Al3 Ba2 La1 O9 (space group P-3m1) was studied in PET-OMat-S (machine-learned potential), where its shear modulus (Hill average) equals 72.52 GPa, its Young's modulus (Hill average) equals 188.3 GPa, its elastic constant C11 equals 265.4 GPa, its elastic constant C12 equals 105.6 GPa, its elastic constant C13 equals 92.06 GPa and its elastic constant C33 equals 289.8 GPa. Ca2 Mg1 O6 Te1 (space group Fm-3m) was studied in SevenNet-l3i5 (machine-learned potential), where its shear modulus (Hill average) equals 80.10 GPa, its Young's modulus (Hill average) equals 198.9 GPa, its elastic constant C11 equals 247.6 GPa, its elastic constant C12 equals 68.88 GPa, its elastic constant C44 equals 74.45 GPa and its Poisson's ratio (Hill average) equals 0.242. Within PBEsol, wurtzite cadmium telluride (space group P63mc) is found to have a shear modulus (Hill average) of 13.61 GPa, a Young's modulus (Hill average) of 36.77 GPa, an elastic constant C11 of 60.27 GPa, an elastic constant C12 of 34.07 GPa and an elastic constant C13 of 27.73 GPa. As measured, CdTe (F-43m) has a shear modulus of 14.2 GPa. As measured, CdTe (cubic, F-43m) has a Young's modulus of 36.52 GPa. Within GFN1-xTB (tight binding), S1 Se1 Zr1 (space group P-3m1) (remark: doubtful: it relaxed to a cell whose proportions differ from the given one's by over 8%) is found to have a shear modulus (Hill average) of 16.56 GPa, a Young's modulus (Hill average) of 43.95 GPa, an elastic constant C11 of 92.43 GPa, an elastic constant C12 of 27.57 GPa and an elastic constant C13 of 24.08 GPa. TiHf2O6 (space group C222) was studied in PBEsol, where its shear modulus (Hill average) equals 8.92 GPa, its Young's modulus (Hill average) equals 25.75 GPa, its Poisson's ratio (Hill average) equals 0.443, its longitudinal speed of sound in a polycrystal equals 4.619 km/s and its transverse speed of sound in a polycrystal equals 1.482 km/s. PbSiO3 (space group Cmcm) was studied in PBE+D3(BJ), where its shear modulus (Hill average) equals 76.37 GPa, its Young's modulus (Hill average) equals 191.6 GPa, its Poisson's ratio (Hill average) equals 0.254, its longitudinal speed of sound in a polycrystal equals 5.253 km/s and its transverse speed of sound in a polycrystal equals 3.016 km/s. In the lab, PbSiO3 (amorphous) shows a Young's modulus of 44.08 GPa. Within SevenNet-0 (machine-learned potential), ordered In0.25Ga0.5Al0.25Sb (space group R3m) is found to have a shear modulus (Hill average) of 14.31 GPa, a Young's modulus (Hill average) of 38.45 GPa, an elastic constant C11 of 60.10 GPa, an elastic constant C12 of 31.43 GPa, an elastic constant C13 of 30.26 GPa and an elastic constant C33 of 64.53 GPa. Within PET-OMat-S (machine-learned potential), CuIn4AuSn4 (space group C2) is found to have a shear modulus (Hill average) of 13.10 GPa, a Young's modulus (Hill average) of 36.01 GPa, a Poisson's ratio (Hill average) of 0.375, a longitudinal speed of sound in a polycrystal of 2.874 km/s, a transverse speed of sound in a polycrystal of 1.287 km/s and an elastic Debye temperature of 147.6 K. Within PET-OMAD-S (machine-learned potential), Ga5NP2As2 (space group R3m) is found to have a shear modulus (Hill average) of 40.29 GPa, a Young's modulus (Hill average) of 103.5 GPa, an elastic constant C11 of 135.1 GPa, an elastic constant C12 of 58.79 GPa, an elastic constant C13 of 41.76 GPa and an elastic constant C33 of 167.7 GPa. simple cubic tin (external pressure of 1 GPa) was studied in PET-OMAD-S (machine-learned potential), where its shear modulus (Hill average) equals 16.62 GPa, its Young's modulus (Hill average) equals 44.90 GPa, its elastic constant C11 equals 128.1 GPa, its elastic constant C12 equals 11.29 GPa, its elastic constant C44 equals 4.51 GPa and its Poisson's ratio (Hill average) equals 0.351. Experiment gives Sn (I41/amd) at ambient pressure a Young's modulus of 54.3 GPa (polycrystal, 291 K, cast, static or longitudinal vibrations) and a Poisson's ratio of 0.36. Experiment gives Sn (β (tetragonal), I41/amd) at ambient pressure a shear modulus of 20.6 GPa. Al1 Co2 Mo1 (space group Cmmm) was studied in PET-OMat-S (machine-learned potential), where its shear modulus (Hill average) equals 61.56 GPa, its Young's modulus (Hill average) equals 167.5 GPa, its Poisson's ratio (Hill average) equals 0.360, its longitudinal speed of sound in a polycrystal equals 5.947 km/s, its transverse speed of sound in a polycrystal equals 2.778 km/s and its elastic Debye temperature equals 400.9 K. Cd3 Pb3 Y2 (space group P-6m2) was studied in PET-OMat-S (machine-learned potential), where its shear modulus (Hill average) equals 8.72 GPa, its Young's modulus (Hill average) equals 24.46 GPa, its elastic constant C11 equals 55.42 GPa, its elastic constant C12 equals 42.74 GPa, its elastic constant C13 equals 27.97 GPa and its elastic constant C33 equals 68.81 GPa. Al3 Nb1 Pt1 Ru4 Ti1 (space group Amm2) was studied in PET-OMat-S (machine-learned potential), where its shear modulus (Hill average) equals 95.90 GPa, its Young's modulus (Hill average) equals 248.5 GPa, its Poisson's ratio (Hill average) equals 0.296, its longitudinal speed of sound in a polycrystal equals 5.944 km/s, its transverse speed of sound in a polycrystal equals 3.201 km/s and its elastic Debye temperature equals 435.6 K. Al10 Cr1 W1 (space group P312) was studied in SevenNet-l3i5 (machine-learned potential), where its shear modulus (Hill average) equals 38.26 GPa, its Young's modulus (Hill average) equals 103.5 GPa, its elastic constant C11 equals 163.4 GPa, its elastic constant C12 equals 96.86 GPa, its elastic constant C13 equals 87.96 GPa and its elastic constant C33 equals 181.7 GPa. Within PET-OMat-S (machine-learned potential), Ag1 Ga3 Sn1 (space group R3m) (remark: doubtful: it relaxed to a cell whose proportions differ from the given one's by over 8%) is found to have a shear modulus (Hill average) of 8.61 GPa, a Young's modulus (Hill average) of 24.41 GPa, a Poisson's ratio (Hill average) of 0.417, a longitudinal speed of sound in a polycrystal of 2.948 km/s, a transverse speed of sound in a polycrystal of 1.109 km/s and an elastic Debye temperature of 136.5 K. Within PBEsol, Sn3N4 (space group P31c) is found to have a shear modulus (Hill average) of 44.09 GPa, a Young's modulus (Hill average) of 117.7 GPa, an elastic constant C11 of 179.3 GPa, an elastic constant C12 of 90.89 GPa and an elastic constant C13 of 85.21 GPa. Experimentally, Sn3N4 (γ, spinel, Fd-3m) has a shear modulus of 64 GPa (nanoindentation). Within SevenNet-l3i5 (machine-learned potential), C2 V1 Zr1 (space group P4/mmm) is found to have a shear modulus (Hill average) of 154.7 GPa, a Young's modulus (Hill average) of 380.3 GPa, an elastic constant C11 of 450.9 GPa, an elastic constant C12 of 165.4 GPa, an elastic constant C13 of 96.48 GPa and an elastic constant C33 of 488.5 GPa. ruthenium diphosphide (space group Pnnm) (lattice parameters set to RuAs2 values) was studied in PET-MAD-S 1.6+D3(BJ) (machine-learned potential), where its shear modulus (Hill average) equals 114.6 GPa, its Young's modulus (Hill average) equals 276.5 GPa, its Poisson's ratio (Hill average) equals 0.206, its longitudinal speed of sound in a polycrystal equals 7.556 km/s, its transverse speed of sound in a polycrystal equals 4.598 km/s and its elastic Debye temperature equals 592.3 K. Within CHGNet 0.3.0 (machine-learned potential), Ba2 O6 Ru1 Ta1 (space group Fm-3m) is found to have a shear modulus (Hill average) of 42.74 GPa, a Young's modulus (Hill average) of 116.5 GPa, a Poisson's ratio (Hill average) of 0.363, a longitudinal speed of sound in a polycrystal of 5.040 km/s, a transverse speed of sound in a polycrystal of 2.338 km/s and an elastic Debye temperature of 326.4 K. lithium gallium telluride (space group R3m) was studied in PET-OMat-S (machine-learned potential), where its shear modulus (Hill average) equals 10.47 GPa, its Young's modulus (Hill average) equals 27.44 GPa, its elastic constant C11 equals 45.60 GPa, its elastic constant C12 equals 23.11 GPa, its elastic constant C13 equals 10.96 GPa and its elastic constant C33 equals 38.78 GPa. ordered CdS0.5Te0.5 (space group R3m) was studied in RPBE, where its shear modulus (Hill average) equals 13.73 GPa, its Young's modulus (Hill average) equals 36.52 GPa, its elastic constant C11 equals 56.70 GPa, its elastic constant C12 equals 25.16 GPa and its elastic constant C13 equals 23.60 GPa. Ga1 Sn1 Te2 (space group P4/mmm) was studied in PET-OMat-S (machine-learned potential), where its shear modulus (Hill average) equals 17.42 GPa, its Young's modulus (Hill average) equals 46.12 GPa, its elastic constant C11 equals 66.37 GPa, its elastic constant C12 equals 41.39 GPa, its elastic constant C13 equals 25.12 GPa and its elastic constant C33 equals 76.53 GPa. CsCl-type ruthenium monosilicide (space group Pm-3m) was studied in LDA, where its shear modulus (Hill average) equals 121.2 GPa, its Young's modulus (Hill average) equals 318.6 GPa, its elastic constant C11 equals 551.3 GPa, its elastic constant C12 equals 154.7 GPa, its elastic constant C44 equals 86.12 GPa and its Poisson's ratio (Hill average) equals 0.315. titanium orthosilicate (space group F-43m) was studied in r2SCAN, where its shear modulus (Hill average) equals 28.28 GPa, its Young's modulus (Hill average) equals 78.73 GPa, its elastic constant C11 equals 145.7 GPa, its elastic constant C12 equals 109.7 GPa and its elastic constant C44 equals 38.31 GPa. Within SevenNet-l3i5 (machine-learned potential), Nb4Ag (space group I4/mmm) (remark: doubtful: it relaxed to a cell whose proportions differ from the given one's by over 8%) is found to have a shear modulus (Hill average) of 35.78 GPa, a Young's modulus (Hill average) of 100.3 GPa, an elastic constant C11 of 201.1 GPa, an elastic constant C12 of 152.1 GPa, an elastic constant C13 of 153.6 GPa and an elastic constant C33 of 200.9 GPa. zirconium disulfide (space group Pca21) was studied in PBEsol, where its shear modulus (Hill average) equals 41.99 GPa, its Young's modulus (Hill average) equals 109.5 GPa, its energy relative to the Fm-3m structure equals -186.2 meV/atom, its Poisson's ratio (Hill average) equals 0.304 and its longitudinal speed of sound in a polycrystal equals 5.809 km/s. Ge1 Nb3 Ru3 Si2 Sn1 (space group Pm) was studied in PET-OMat-S (machine-learned potential), where its shear modulus (Hill average) equals 54.78 GPa, its Young's modulus (Hill average) equals 147.2 GPa, its Poisson's ratio (Hill average) equals 0.344, its longitudinal speed of sound in a polycrystal equals 5.390 km/s, its transverse speed of sound in a polycrystal equals 2.630 km/s and its elastic Debye temperature equals 339.5 K. Within MACE-MPA-0 (machine-learned potential), C2 Cr1 Ti1 (space group P4/mmm) (remark: not the ground state) is found to have a shear modulus (Hill average) of 156.0 GPa, a Young's modulus (Hill average) of 390.9 GPa, an elastic constant C11 of 477.3 GPa, an elastic constant C12 of 202.1 GPa, an elastic constant C13 of 131.8 GPa and an elastic constant C33 of 488.1 GPa. Within PET-OMat-S (machine-learned potential), Co1 Fe2 Pd1 (space group P-6m2) is found to have a shear modulus (Hill average) of 33.35 GPa, a Young's modulus (Hill average) of 92.17 GPa, an elastic constant C11 of 165.3 GPa, an elastic constant C12 of 115.4 GPa, an elastic constant C13 of 88.65 GPa and an elastic constant C33 of 265.3 GPa. B2 Mn1 Mo1 (space group I-4m2) was studied in MACE-MPA-0 (machine-learned potential), where its shear modulus (Hill average) equals 185.0 GPa, its Young's modulus (Hill average) equals 455.0 GPa, its elastic constant C11 equals 451.8 GPa, its elastic constant C12 equals 150.8 GPa, its elastic constant C13 equals 194.8 GPa and its elastic constant C33 equals 564.6 GPa. Bi1 Na1 Te2 (space group R-3m) was studied in SevenNet-0 (machine-learned potential), where its shear modulus (Hill average) equals 13.12 GPa, its Young's modulus (Hill average) equals 33.81 GPa, its elastic constant C11 equals 45.48 GPa, its elastic constant C12 equals 15.48 GPa, its elastic constant C13 equals 19.21 GPa and its elastic constant C33 equals 41.23 GPa. Bi1 Cu1 I1 Lu1 (space group P3m1) was studied in PET-OMat-S+D3(BJ) (machine-learned potential), where its shear modulus (Hill average) equals 1.90 GPa, its Young's modulus (Hill average) equals 5.60 GPa, its elastic constant C11 equals 39.35 GPa, its elastic constant C12 equals 36.77 GPa, its elastic constant C13 equals 28.59 GPa and its elastic constant C33 equals 34.74 GPa.